Simulation summary

formula & space group & system & theory & remark & mean atomic volume [Å^3/atom] & experimental value \\
\hline
ordered In$_{0.5}$Ga$_{0.5}$Sb & P1, triclinic & Cm order with 58% unlike pairs & MACE-MPA-0 (machine-learned potential) & - & 32.8 & - \\
rutile WO2 & P42/mnm & - & DFT-PBEsol & - & 10.9 & WO2 (P21/c): volume 11.09 Å³/atom (diffraction) \\
ordered Ge$_{0.4}$Si$_{0.6}$ & R3m, rhombohedral & +2.4% biaxial strain in the (0001) plane & GFN1-xTB (tight binding) & - & 23.6 & - \\
H$_{6}$SnZn & Imma, orthorhombic & - & DFT-PBE & - & 14.9 & - \\
L10 FePd & P4/mmm, tetragonal & - & DFT-PBE & - & 13.8 & - \\
Ni2HfTiO6 & R3 & -1.6% biaxial strain in the (0001) plane & PET-OMat-S (machine-learned potential) & - & 10.7 & - \\
Fe$_{2}$Pd & Immm, orthorhombic & - & EAM (force field) & doubtful: it relaxed to a cell whose proportions differ from the given one's by over 8% & 12.5 & - \\
BiGa & Fm-3m & - & DFT-PBE & - & 27.0 & - \\
SiGe & Pmna & -1% biaxial strain in the (001) plane & Tersoff (force field) & - & 21.0 & - \\
C$_{2}$MoZr & P4/mmm, tetragonal & - & MACE-MPA-0 (machine-learned potential) & - & 11.6 & - \\
Y2CdSe4 & P-6m2 & - & DFT-PBEsol & - & 32.0 & - \\
HfZrNb2O8 & P2/m & - & PET-OMat-S (machine-learned potential) & - & 10.9 & - \\
Co$_{2}$Ge$_{2}$La & I4/mmm, tetragonal & - & DFT-PBEsol & - & 16.5 & - \\
rock-salt calcium selenide & Fm$\bar{3}$m, cubic & - & DFT-r2SCAN & - & 26.2 & - \\
Ge$_{2}$Si$_{4}$W$_{3}$ & Cm, monoclinic & at 8 GPa & DFT-PBEsol & - & 13.4 & - \\
O$_{3}$SZr$_{2}$ & Pmm2, orthorhombic & -1% biaxial strain in the (001) plane & DFT-PBE & - & 16.8 & - \\
ordered K$_{0.5}$Rb$_{0.5}$Au & Fm$\bar{3}$m, cubic & - & DFT-r2SCAN & - & 32.5 & - \\
orthorhombic magnesium silicon nitride & Pna2$_{1}$, orthorhombic & +2.4% biaxial strain in the (010) plane & DFT-PBEsol & - & 11.0 & - \\
SnHf3O8 & P3m1 & - & MACE-MPA-0+D3(BJ) (machine-learned potential) & - & 30.2 & - \\
niobium phosphide & Pnma, orthorhombic & +1.2% biaxial strain in the (100) plane & DFT-PBEsol & - & 16.0 & - \\
Ba$_{2}$O$_{6}$SnTi & P4/mmm, tetragonal & +1% biaxial strain in the (110) plane & DFT-PBEsol & - & 13.5 & - \\
Sc$_{2}$SeTe$_{2}$ & R$\bar{3}$m, rhombohedral & - & PBE+D3(BJ) & - & 25.9 & - \\
Al2PAs & R3m & +2% biaxial strain in the (0001) plane & PET-MAD-S 1.6 (machine-learned potential) & - & 22.4 & - \\
D022-Ga$_{3}$Ti & I4/mmm, tetragonal & - & DFT-PBE & - & 15.9 & volume 15.67 Å³/atom (diffraction) \\